First-principles data

rhodium(III) phosphate (RhPO<sub>4</sub>) (No. 74), (110) face
functional: r2SCAN
surface energy: 1.12 J m-2

Ta<sub>6</sub>B<sub>4</sub>C<sub>5</sub> (No. 12)
functional: r2SCAN
E<sub>f</sub>: -0.55 eV atom⁻¹

Mn8Ir9Au5Al4 (Amm2)
functional: r2SCAN
E<sub>f</sub>: -0.56 eV atom⁻¹

Cu<sub>5</sub>Sn<sub>4</sub> (No. 25), slab: large
functional: r2SCAN
r²SCAN adsorption energy of H: 0.08 eV

TiTa3N4 (P-6m2)
functional: r2SCAN
E<sub>f</sub>: -1.38 eV atom⁻¹

MgIn4ON4 (Pmc21)
functional: r2SCAN+rVV10
bulk modulus B<sub>0</sub>: 136 GPa

Cs<sub>2</sub>Cu<sub>2</sub>SnO<sub>4</sub> (No. 15)
functional: r2SCAN
magnetic moment: 0.00 Bohr magnetons per atom

Lu<sub>3</sub>AlC<sub>3</sub> (No. 62)
functional: r2SCAN
E<sub>f</sub>: -0.50 eV atom⁻¹

Hf<sub>2</sub>Te<sub>7</sub> (No. 11)
functional: r2SCAN+D4
magnetic moment: 0.00 Bohr magnetons per atom

dicalcium aluminosilicate (Ca<sub>2</sub>Al<sub>2</sub>SiO<sub>7</sub>) (No. 19)
functional: HSE06
calculated band gap: 6.06 eV
measured: Ca2Al2SiO7 (tetragonal, P-421m): optical gap 5.74 eV (powder, host absorption edge, undoped, diffuse reflectance)

Ca<sub>6</sub>MnCu<sub>22</sub> (No. 225)
functional: r2SCAN
remark: the magnetic order is undecided
magnetic moment: 0.14 Bohr magnetons per atom

Cd8BeTe9 (C222)
functional: a fit to the RPA's screening (on r2SCAN's bands)
inverse screening length μ: 1.18 Å⁻¹

LaNiInH<sub>2</sub> (No. 38)
functional: r2SCAN
bulk modulus B<sub>0</sub>: 79 GPa

Zn3Al6SiP4Se8 (I-42m)
functional: r2SCAN
calculated band gap: 2.13 eV

Pd<sub>6</sub>Au<sub>3</sub>H (No. 59)
functional: r2SCAN
magnetic moment: 0.00 Bohr magnetons per atom

Co<sub>3</sub>NiSi<sub>8</sub> (No. 123)
functional: r2SCAN
bulk modulus B<sub>0</sub>: 178 GPa

PrNiF<sub>6</sub> (No. 2)
functional: r2SCAN+U
E<sub>f</sub>: -3.10 eV atom⁻¹

Mg2SnSeI4 (Cmcm), (011) surface
functional: r2SCAN
remark: perhaps lowered by a distortion
surface energy: 0.05 J m-2

LaReB4 (Pbam)
functional: r2SCAN+rVV10
ρ: 9.05 g/cc
signed distance to the hull of all other phases (positive above): 65 meV/atom
cohesive energy (E<sub>coh</sub>): 6.74 eV atom⁻¹
density of states at the Fermi level: 0.20 per eV per atom

Mg<sub>7</sub>Zn<sub>8</sub>AlOF<sub>31</sub> (No. 8)
functional: r2SCAN+rVV10
magnetic moment: 0.00 Bohr magnetons per atom

Ba2HfSiO6 (Fm-3m)
functional: r2SCAN
E<sub>f</sub>: -3.29 eV atom⁻¹

LiC<sub>32</sub>O<sub>4</sub>N<sub>2</sub>H<sub>33</sub> (No. 1), (010) face
functional: r2SCAN+D4
surface energy: 0.10 J m-2

L12 MgPt<sub>3</sub>, compare: mixture
functional: RPBE
V<sub>RPBE</sub>: 15.87 Å³ per atom
RPBE formation energy: -0.574 eV atom⁻¹
measured: formation enthalpy -178 kJ/mol (powder, 298 K, solution calorimetry in tin); MgPt3 (P4/mmm): volume 14.00 Å³/atom (diffraction)

Ta<sub>8</sub>SbSe (No. 99)
functional: r2SCAN
ρ: 14.18 g/cc
cohesive energy (E<sub>coh</sub>): 7.06 eV atom⁻¹
density of states at the Fermi level: 0.719 per eV per atom

perovskite NdCuO<sub>3</sub> (No. 62)
functional: r2SCAN
rigidity modulus: 77 GPa
E: 200 GPa

Li<sub>7</sub>Ba<sub>6</sub>Cu<sub>3</sub>MgGe<sub>4</sub>Si<sub>2</sub>S<sub>24</sub> (No. 1), substitutional P on the S site
functional: the study of a defect (r2SCAN, against HSE06's band edges)
formation energy of the defect with the Fermi level at mid-gap, under growth conditions that favour it: 1.01 eV
acceptor-related photoluminescence band maximum ħω_max: 1.70 eV

Er2ZnSi3 (Fmmm)
functional: r2SCAN
ρ: 7.31 g/cc
signed distance to the hull of all other phases (positive above): 3 meV/atom
density of states at the Fermi level: 0.20 per eV per atom

Sc<sub>24</sub>GeTe<sub>12</sub>S<sub>23</sub> (No. 25)
functional: HSEsol
remark: the magnetic order is undecided
magnetic moment: 0.03 Bohr magnetons per atom

KNa<sub>2</sub>VO<sub>4</sub> (No. 121), (101) face, alternative termination
functional: r2SCAN
remark: may be polar
surface energy: 0.86 J m-2

LiIrIn<sub>2</sub> (No. 225), (331) face
functional: r2SCAN+rVV10
work function: 3.85 eV

PaIrSi (No. 216)
functional: HSE06
calculated smallest direct gap: 1.05 eV
calculated band gap including spin-orbit coupling: 0.46 eV

Yb<sub>4</sub>Os<sub>7</sub>Ge<sub>6</sub> (No. 229)
functional: r2SCAN
atomic volume: 16.6 Å³ per atom